First-principles data

compound  symmetry  case  functional  result  experimental value
Ni3Al  Fm-3m  -  PBEsol  lowest optical phonon at the zone centre (negative if imaginary) 190.2 cm⁻¹  -
Al3PAs2  I-4m2, tetragonal  -  GFN1-xTB (tight binding)  volume 21.5 Å³/atom  -
In4Ga2P3Sb3  Cm, monoclinic  (001) plane strained biaxially by -1.6%  PBEsol  energy relative to the unstrained cell 4.243 meV/atom; mean in-plane stress, positive in tension -1.519 GPa  -
LaMn2Ge2  I4/mmm  spins ferromagnetic  PBEsol  lattice constant a 4.002 Å; lattice constant c 10.90 Å; density 7.494 g/cm³; mean distance to the nearest neighbour 2.557 Å  LaMn2Ge2 (ThCr2Si2-type tetragonal, I4/mmm): a = 4.196, c = 10.981 Å (300 K, powder XRD)
Ga6AsSb5  Cm, monoclinic  (001) plane strained biaxially by -0.5%  PET-MAD-S 1.6 (machine-learned potential)  energy relative to the unstrained cell 0.497 meV/atom; mean in-plane stress, positive in tension -0.570 GPa  -
In2NiF5  Cmcm, orthorhombic  -  r2SCAN  net moment 0.00 μB/atom  -
lithium tetrabromopalladate(II) (Li2PdBr4)  P4/mmm, tetragonal  -  PBEsol  volume 24.9 Å³/atom  -
Li2NbBiO6  R-3, rhombohedral  (0001) plane strained biaxially by +1.5%  SCAN  theoretical smallest direct gap 1.742 eV  -